When Nb5Pd in P4/mmm is calculated with DFT-LDA, the density of electronic states g(E) within roughly 0.2 eV on either side of the Fermi level is 1.101 states/eV per atom.
When FeGeO2 in Cm is calculated with r2SCAN+rVV10, the directionally averaged hole effective mass (harmonic mean) is 2.200 mₑ and the largest on-site spin moment is 3.507 μB.
When S4 Te1 Tl2 in C2/m, No. 12 is calculated with PBEsol+D3(BJ), the calculated energy band gap is 0.33 eV.
When CdMgC2O6 (R-3) is measured, the volume is 10.30 Å³/atom (diffraction). We ran r2SCAN meta-GGA on dolomite-type CdMgC₂O₆ in R3̄, No. 148 and found that its mean atomic volume is 10.3 Å3/atom.
When O6 Se1 Y2 in I4̄2m, No. 121 ((110) in-plane biaxial strain of -1%) is calculated with GLLB-SC, the calculated lowest direct band-gap energy E_dir is 6.306 eV.
When Cu1 O2 Sn1 in P2₁/m, No. 11 is calculated with DFT (PBEsol), the calculated energy band gap is 0.00 eV.
We ran HSE06+D3 on C14H16Cl2N2O6 in P-1 (remark: doubtful: it relaxed to a cell whose proportions differ from the given one's by over 8%) and found that its calculated energy band gap is 2.46 eV.
We ran r2SCAN meta-GGA on Cs3 Ga1 O6 Tl2 in C2/m, No. 12 ((010) in-plane biaxial strain of +1.5%) and found that its total energy per atom referenced to zero strain is 2.738 meV/atom and its ⟨σ∥⟩ (tension positive) is 1.821 GPa.